Calculations on WPt3 (space group Pm-3m, No. 221) with RPA@PBEsol (remark: doubtful: it includes the strain energy of another functional's geometry) yield a formation energy of -0.05 eV per atom. Calculations on TiHf (space group P4/mmm) with hybrid DFT (HSE06) (remark: doubtful: it includes the strain energy of another functional's geometry) yield a formation energy of 0.25 eV per atom. With DFT (r2SCAN), we obtain for TaSi5C6 (space group P3m1) a formation energy of -0.20 eV per atom. With DFT-PBEsol, we obtain for BaAlSn (space group P-6m2, No. 187) a formation energy of -0.49 eV per atom. Calculations on Ag5BiF8 (space group C2/m) with SevenNet-0 (machine-learned potential) yield a formation energy of -1.35 eV per atom. Calculations on YAlCO (space group R-3m) with MACE-MPA-0 (machine-learned potential) yield a formation energy of -1.70 eV per atom. With DFT (r2SCAN), we obtain for Ta2WNi (space group P4/mmm, No. 123) a formation energy of -0.08 eV per atom. With r²SCAN+SOC, we obtain for zirconium(IV) nitride (space group R-3m, No. 166) a formation energy of -1.76 eV per atom. With hybrid DFT (HSE06), we obtain for Hf2TaNbC4 (space group Cmmm) (remark: doubtful: it includes the strain energy of another functional's geometry) a formation energy of -0.89 eV per atom. Calculations on HgTlF6 (space group P-1) with rVV10 yield a formation energy of -1.47 eV per atom. With r²SCAN-L, we obtain for Mg3Zn3SSe2Te3 (space group Pm, No. 6) (remark: doubtful: it includes the strain energy of another functional's geometry) a formation energy of -0.92 eV per atom. With r²SCAN+SOC, we obtain for HgZn4SSe4 (space group R3m, No. 160) (remark: doubtful: it includes the strain energy of another functional's geometry) a formation energy of -0.73 eV per atom. With DFT (LDA), we obtain for Cd4S3Te (space group Pm, No. 6) a formation energy of -0.58 eV per atom. Calculations on CaYPt2 (space group P4/mmm, No. 123) with optB88-vdW (remark: doubtful: it includes the strain energy of another functional's geometry) yield a formation energy of -1.19 eV per atom. With DFT-PBEsol, we obtain for TiMnSn2O8 (space group Immm, No. 71) a formation energy of -2.03 eV per atom. With hybrid DFT (HSE06), we obtain for CaCuGe (space group P-6m2, No. 187) (remark: doubtful: it includes the strain energy of another functional's geometry) a formation energy of -0.46 eV per atom. Calculations on ZnIn2SSe3 (space group P1, No. 1) with WC (remark: doubtful: it includes the strain energy of another functional's geometry) yield a formation energy of -0.58 eV per atom. With PET-MAD-S 1.6+D3(BJ) (machine-learned potential), we obtain for In2Al2AsP3 (space group P3m1, No. 156) a formation energy of -0.48 eV per atom. Calculations on ZrTiSe3S3 (space group Pm, No. 6) with r²SCAN+D3(BJ) yield a formation energy of -1.23 eV per atom. Calculations on YScAlN3 (space group P3m1, No. 156) with DFT (LDA) (remark: doubtful: it includes the strain energy of another functional's geometry) yield a formation energy of -2.08 eV per atom. With DFT (LDA), we obtain for Ba2CaSi6 (space group R-3) a formation energy of -0.42 eV per atom. With DFT-PBEsol, we obtain for Al4AsTe3 (space group I4/mmm, No. 139) a formation energy of -0.21 eV per atom. Calculations on Ca3Ga2P4 (space group C2/c, No. 15) with DFT (LDA) (remark: doubtful: it includes the strain energy of another functional's geometry) yield a formation energy of -0.91 eV per atom. With hybrid DFT (HSE06), we obtain for MnPtNi4 (space group Cmmm, No. 65) a formation energy of -0.34 eV per atom. Calculations on HfZrInAl (space group P4mm, No. 99) with DFT (r2SCAN) yield a formation energy of -0.41 eV per atom. With hybrid DFT (HSE06), we obtain for Sr2CuRuFe2Si4 (space group C222) (remark: doubtful) a formation energy of -0.39 eV per atom. With DFT (LDA), we obtain for SrCaRuH6 (space group F-43m) a formation energy of -0.77 eV per atom. Calculations on Hf4RuAlC2 (space group P-6m2, No. 187) with hybrid DFT (HSE06) yield a formation energy of -0.71 eV per atom. Calculations on Y4Ge2Br3Cl (space group Cm, No. 8) with HSE06+D3(BJ) yield a formation energy of -1.84 eV per atom. Calculations on PdAg2Sn4 (space group R-3m, No. 166) with DFT (r2SCAN) yield a formation energy of -0.06 eV per atom. With PET-OMAD-S (machine-learned potential), we obtain for D022 TaPd3 (space group I4/mmm, No. 139) a formation energy of -0.53 eV per atom. As measured, TaPd3 (I4/mmm) has a formation enthalpy of -144.4 kJ/mol (direct synthesis calorimetry at 1473 K). Calculations on MgNb2Ir3 (space group P4/mmm, No. 123) with BEEF-vdW yield a formation energy of -0.51 eV per atom.